DFT results

In the lab, unstrained Ta2O5 (Amm2) shows a band gap of 4.0 eV (powder, diffuse reflectance). CAM-B3LYP gives B-Ta2O5 (C2/c) (+2.25% uniaxial strain along [100], other dimensions held) a calculated lowest direct bandgap of 7.813 eV.
r2SCAN gives In4SeS (R-3m) (at 2 GPa) a near-Fermi-level density of states (DOS, window half-width ≈ 0.4 eV) of 0.321 states/eV per atom.
PBEsol gives La5CSe4 (I4) a heat of formation of -1.62 eV per atom.
MACE-MPA-0 (machine-learned potential) gives BaZrN2 (barium zirconium nitride) (R-3m) ((10-10) in-plane biaxial strain of +1.6%) a volume of 16.5 Å³/atom.
PBEsol gives Mg4Sn3S7 (magnesium tin sulfide) (Imm2) (1.5 GPa) a calculated lowest direct bandgap of 0.606 eV.
optB88-vdW predicts that NbW2Te6 (niobium tungsten telluride) (Cm) (remark: doubtful: it includes the strain energy of another functional's geometry) has a heat of formation of -0.10 eV per atom.
SCAN gives Mn6O (manganese oxide) (P-31m) (-2.25% strain applied along the [11-20] axis) a near-Fermi-level density of states (DOS, window half-width ≈ 0.2 eV) of 1.024 states/eV per atom.
PBEsol gives CTe2 (carbon ditelluride) (P4_2/mnm) a calculated lowest direct bandgap of 1.459 eV.